Calculated properties

| Formula | Space group | System | Method | Remark | Atomic volume [Å^3/atom] | lab value |
|---|---|---|---|---|---|---|
| CaSn4 intermetallic | I4/mmm, #139 | - | PET-MAD-S 1.6 (machine-learned potential) | - | 30.1 | - |
| tantalum nitride Ta4N3 | I4/mmm, #139 | +0.8% uniaxial strain parallel to [001] | HSE | - | 11.7 | - |
| ClH6IO2 | R3m, #160 | (0001)-plane biaxial strain: -2% | optB88-vdW | doubtful: it relaxed to a cell whose proportions differ from the given one's by over 8% | 12.9 | - |
| Cl4Cs2I2Te | I4/mmm, #139 | - | r²SCAN | - | 37.8 | - |
| potassium gold sulfide KAuS | Cmcm, #63 | - | r²SCAN | - | 27.6 | volume = 26.89 Å³/atom (diffraction) |
| V2PdGa intermetallic | P4/mmm, #123 | - | r2SCAN+SOC | - | 13.8 | - |
| Ni5Al intermetallic | Cmmm, #65 | -3% uniaxial strain parallel to [001] | r²SCAN | - | 10.7 | - |
| magnesium zinc oxide MgZn2O3 | I4/mmm, #139 | (001)-plane biaxial strain: +1.5% | PET-MAD-S 1.6 (machine-learned potential) | - | 9.7 | - |
| SiTe | Cmc21 | -1% biaxial strain in the (010) plane | rVV10 | - | 29.1 | - |
| lanthanum nickel palladium arsenide LaNiPdAs2 | I-4m2, #119 | (110)-plane biaxial strain: +1.5% | MACE-MPA-0 (machine-learned potential) | - | 18.8 | - |
| Al2AsGa3Sb4 | R3m, #160 | - | r²SCAN | - | 27.9 | - |
| Cd5PbS4Se2 | P3m1 | - | r²SCAN | - | 28.0 | - |